antiperovskite Mn3NiN (Pm-3m): calculated and measured properties

Volume: measured: 11.74 Å³/atom (diffraction) | calculated: r²SCAN+rVV10 11.53 Å³/atom; r²SCAN 11.68 Å³/atom